SrV0.75Ge0.25O3 [Pm-3m], random substitutional alloy by r²SCAN+U → volume per atom 11.4 Å³/atom
Mg2VCl6 [C2/m] by r²SCAN+U+rVV10 → volume per atom 22.0 Å³/atom
Ag9GaS6 [P1] by r2SCAN → volume per atom 19.7 Å³/atom
CaV0.5Zr0.5O3 [Pnma], random substitutional alloy by r²SCAN+U → volume per atom 11.9 Å³/atom
CuW0.125Mo0.875O4 [P-1], random substitutional alloy by r2SCAN → volume per atom 11.1 Å³/atom
Cd2TeSe [I-42d] by r²SCAN+rVV10 → volume per atom 31.4 Å³/atom
oP10-iron tetraboride by r2SCAN → volume per atom 7.1 Å³/atom [experiment: volume = 7.28 Å³/atom (diffraction)]
SmAgAs2 [P4/nmm] by r2SCAN → volume per atom 21.1 Å³/atom